Simulation summary

PBEsol run on Ba3MgO in Pm-3m, biaxial ε∥ = -1%, (001) plane finished: volume = 33.0 Å³ per atom
rev-vdW-DF2 run on Au2InGaSeTe3 in P1, at 6 GPa finished: volume = 25.8 Å³ per atom
SG4 run on MgZn4S2Se3 in R3m finished: volume = 21.8 Å³ per atom
r²SCAN run on LaAlO3 in P63/mmc finished: volume = 13.6 Å³ per atom; vs experiment: LaAlO3 (Pm-3m): volume 11.11 Å³/atom (diffraction)
r2SCAN+rVV10 run on ZrFe5 in F-43m, 5 GPa finished: volume = 13.0 Å³ per atom
HSE06 run on 9R-zinc sulfide finished: volume = 20.0 Å³ per atom; vs experiment: ZnS (4-layer polytype, P63mc): volume 19.81 Å³/atom (diffraction)
r²SCAN run on Ca2Co2BSi in Immm, biaxial ε∥ = -3%, (100) plane finished: volume = 17.1 Å³ per atom
PBEsol run on Rb2LiAlF6 in P-3m1, biaxial ε∥ = -2%, (11-20) plane finished: volume = 14.3 Å³ per atom
r²SCAN run on CsNa2BN2 in I4/mmm finished: volume = 16.6 Å³ per atom
PBEsol run on CaCdOTe in P6_3mc finished: volume = 23.1 Å³ per atom
rVV10 run on LaH2Br in R-3m, at 1.5 GPa finished: volume = 18.1 Å³ per atom
r²SCAN run on Pt7Zn in Fm-3m finished: volume = 15.0 Å³ per atom
PBEsol run on MnFeInGa in Pmmm, biaxial ε∥ = -2%, (010) plane finished: volume = 14.0 Å³ per atom
r²SCAN run on Ga3AlAsSb3 in Cm finished: volume = 27.4 Å³ per atom
r²SCAN run on Ag2CdSnSeS3 in Pm finished: volume = 25.7 Å³ per atom
r2SCAN+SOC run on MgCdPt2In2 in P-4m2 finished: volume = 21.3 Å³ per atom